DFT results

| compound | space group | case | measured | theory | remark | volume per atom [Å^3/atom] |
|---|---|---|---|---|---|---|
| ordered Ba₀.₅Ca₀.₅ZrO₃ | P4/mmm, no. 123 | - | - | PET-MAD-S 1.6 (machine-learned potential) | - | 14.3 |
| Mg₅PbS₃Se₃ | Cm, no. 8 | at 2 GPa | - | MS2 | - | 25.0 |
| Ag₃AsSe₃ | R3c, no. 161 | - | volume = 23.06 Å³/atom (diffraction) | PBEsol | - | 22.2 |
| Sc₂YLaO₆ | P-3m1, no. 164 | +1% biaxial strain in the (10-10) plane | - | PBE | - | 14.7 |
| cooperite (platinum(II) sulfide) | - | -2% biaxial strain in the (001) plane | unstrained PtS (P42/mmc): volume = 18.36 Å³/atom (diffraction) | GFN1-xTB (tight binding) | doubtful: it relaxed to a cell whose proportions differ from the given one's by over 8% | 18.3 |
| ordered Ga₀.₅Al₀.₅P | R3m, no. 160 | - | - | PBE+D3(BJ) | - | 20.3 |
| FeNi | Pm-3m, no. 221 | - | FeNi (P4/mmm): volume = 11.49 Å³/atom (diffraction) | PET-OMat-S (machine-learned potential) | - | 11.4 |
| AlN (aluminum nitride) | - | - | volume = 10.43 Å³/atom (diffraction) | PBEsol | - | 10.5 |
| ordered Sn₀.₂₅Si₀.₂₅Ge₀.₅ | Pmm2, no. 25 | - | - | PBEsol | - | 24.8 |
| Pt₄Mn | I4/mmm, no. 139 | - | - | PET-OMat-S (machine-learned potential) | - | 15.2 |
| LaMg2B | P6222 | - | - | PBE | - | 21.9 |
| BiInRh₂Lu | I4mm, no. 107 | - | - | PBEsol | - | 22.5 |
| ordered Ta₁.₅Nb₀.₅O₅ | Pm, no. 6 | +4.5% biaxial strain in the (100) plane | - | PBEsol | - | 14.6 |
| Hf2ZrTi2N5 | Cm | +1.2% biaxial strain in the (010) plane | - | PET-OMat-S (machine-learned potential) | - | 11.2 |
| ordered GaP₀.₂As₀.₈ | R3m, no. 160 | - | - | PET-MAD-S 1.6 (machine-learned potential) | - | 22.3 |
| GaCu₂Ag | F-43m, no. 216 | - | - | PET-OMat-S (machine-learned potential) | - | 14.2 |